Computed values

formula & space group & system & theory & result & lab value \\
\hline
α-WO$_{3}$ & P4/ncc & W-site Ti, 1 in 8 & PBEsol & unit-cell edge length a 5.360 Å; lattice parameter c 7.763 Å; mean distance between the dopant and its 6 nearest neighbours 1.952 Å; relative change in volume per atom -0.001 % & - \\
SrZn2P2 & P-3m1 & Cu substituting for Zn, 1 in 12 & r²SCAN & unit-cell edge length a 4.063 Å; lattice parameter c 7.110 Å; mean distance between the dopant and its 4 nearest neighbours 2.431 Å; relative change in volume per atom -0.878 % & - \\
ordered In$_{0.75}$Ga$_{0.25}$Te & Pmmm & - & PBEsol & unit-cell edge length a 4.309 Å; b 6.083 Å; lattice parameter c 8.592 Å & - \\
SnAg$_{3}$Se$_{4}$ & I$\bar{4}$2m & Ag-site Cd (site 2 of 2), 1 in 12 & r²SCAN & unit-cell edge length a 6.032 Å; lattice parameter c 12.05 Å; mean distance between the dopant and its 4 nearest neighbours 2.657 Å; relative change in volume per atom 0.773 % & - \\
MgInZn$_{2}$ & P$\bar{1}$ & - & r²SCAN & unit-cell edge length a 3.250 Å; b 4.814 Å; lattice parameter c 5.210 Å; theoretical density 5.926 g/cm³; mean NN distance 2.770 Å; mean nearest-neighbour (NN) distance of indium for a coordination number of 12 3.037 Å & - \\
Al$_{3}$Ru$_{2}$ & I4/mmm & Ru-site Au, 1 in 18 & r²SCAN & unit-cell edge length a 3.079 Å; lattice parameter c 14.36 Å; mean distance between the dopant and its 14 nearest neighbours 2.833 Å; relative change in volume per atom 0.739 % & - \\
WAs2 & C2/m & - & r²SCAN & unit-cell edge length a 9.076 Å; b 3.349 Å; lattice parameter c 7.711 Å; cell angle beta (conventional cell) 119.4 deg & a = 9.085, b = 3.318, c = 7.69 Å (powder, X-ray diffraction, on the paper's own axes) \\
Si$_{7}$C & I$\bar{4}$2m & C-site N, 1 in 8 & r²SCAN & unit-cell edge length a 5.185 Å; lattice parameter c 10.19 Å; mean distance between the dopant and its 4 nearest neighbours 1.946 Å; relative change in volume per atom -0.264 % & - \\
InTlK$_{2}$O$_{4}$ & P2/m & - & r²SCAN & unit-cell edge length a 5.861 Å; b 3.375 Å; lattice parameter c 6.409 Å & - \\
ordered Hf$_{0.25}$Zr$_{0.5}$Ti$_{0.25}$N & C2/m & - & r²SCAN & unit-cell edge length a 10.55 Å; b 3.177 Å; lattice parameter c 5.503 Å & - \\
AgLaSrSeTe$_{2}$ & Cmcm & Se-site As, 1 in 6 & r²SCAN & unit-cell edge length a 4.503 Å; b 14.69 Å; lattice parameter c 11.24 Å; mean distance between the dopant and its 6 nearest neighbours 2.922 Å; relative change in volume per atom -0.184 % & - \\
MgSr$_{2}$PoO$_{6}$ & C2/m & - & r²SCAN & unit-cell edge length a 9.916 Å; b 5.716 Å; lattice parameter c 5.775 Å & - \\
ordered Sn$_{0.4}$Ge$_{0.3}$Si$_{0.3}$ & Imm2 & Sn-site As (site 2 of 4), 25% As & r²SCAN & unit-cell edge length a 4.269 Å; b 4.194 Å; lattice parameter c 28.70 Å; mean distance between the dopant and its 4 nearest neighbours 2.503 Å; relative change in volume per atom -2.959 % & - \\
VInO$_{4}$-I & - & vanadium-site Ge (site 1 of 2), 1 in 4 & HSE06 & unit-cell edge length a 10.32 Å; b 9.439 Å; lattice parameter c 7.041 Å; mean distance between the dopant and its 4 nearest neighbours 1.749 Å; relative change in volume per atom 0.320 % & - \\
Mg8B31Ge & P1 & - & r²SCAN & unit-cell edge length a 7.106 Å; b 7.116 Å; lattice parameter c 8.672 Å & - \\
ZrMo3S8 & P-6m2 & - & r2SCAN+D3(BJ) & unit-cell edge length a 3.263 Å; lattice parameter c 24.62 Å & - \\
ordered Sn$_{0.75}$Ge$_{0.25}$S$_{0.25}$Se$_{1.75}$ & P3m1 & - & r2SCAN+D3(BJ) & unit-cell edge length a 3.752 Å; lattice parameter c 24.63 Å & - \\
L12 AuCu3 & Pm-3m & As substituting for Cu, 1 in 24 & r²SCAN & unit-cell edge length a 3.754 Å; mean distance between the dopant and its 12 nearest neighbours 2.700 Å; relative change in volume per atom 1.375 % & - \\
InTlRb$_{2}$I$_{4}$ & P2/m & - & HSE06 & unit-cell edge length a 8.903 Å; b 5.141 Å; lattice parameter c 8.905 Å & - \\
NbTa$_{11}$ & Cmmm & - & r²SCAN & unit-cell edge length a 4.668 Å; b 14.01 Å; lattice parameter c 6.623 Å; theoretical density 15.97 g/cm³; mean NN distance 2.853 Å; closest atom–atom distance 2.849 Å & - \\
In$_{3}$CuLa & I4mm & - & r²SCAN & unit-cell edge length a 4.552 Å; lattice parameter c 11.56 Å; theoretical density 7.583 g/cm³; mean NN distance 2.738 Å; closest atom–atom distance 2.517 Å & - \\
TiNbCo6 & P-6m2 & - & r²SCAN & unit-cell edge length a 5.081 Å; lattice parameter c 4.089 Å & - \\
ordered In$_{0.75}$Ga$_{0.25}$P & Pm & P-site S (site 3 of 4), 1 in 16 & r²SCAN & unit-cell edge length a 6.722 Å; b 4.101 Å; lattice parameter c 7.093 Å; mean distance between the dopant and its 4 nearest neighbours 2.616 Å; relative change in volume per atom 0.549 % & - \\
ordered Ta$_{0.5}$Nb$_{0.5}$C & P31m & - & r²SCAN & unit-cell edge length a 5.306 Å; lattice parameter c 5.999 Å & - \\